Computed values

Q: What does PET-OMAD-S (machine-learned potential) give for the Pt-Au compound PtAu (P4/mmm) (+0.5% biaxial strain in the (110) plane)?
A: The lowest optical phonon at the zone centre (negative if imaginary) is 101.9 cm⁻¹.

In the lab, unstrained PtSe2 (P-3m1) shows a volume of 20.18 Å³/atom (diffraction).
Q: What does PBE+D3(BJ) give for 1T-PtSe2 (P-3m1) (-1% biaxial strain in the (0001) plane)?
A: The volume is 20 Å³/atom.

Q: What does DFT-PBEsol give for the hafnium zirconium titanium oxide HfZr2TiO8 (I-42m) (+1.5% uniaxial strain along [100])?
A: The volume is 11 Å³/atom.

Task: estimate the DFT-PBEsol result for Co3 Ge1 Ir1 Si3 (R3).
Answer: lattice constant a 6.379 Å, lattice constant c 7.915 Å, density 9.394 g/cm³, mean distance to the nearest neighbour 2.344 Å, shortest distance from Co to its first shell of neighbours 2.332 Å and longest distance from Co to its first shell of neighbours 2.819 Å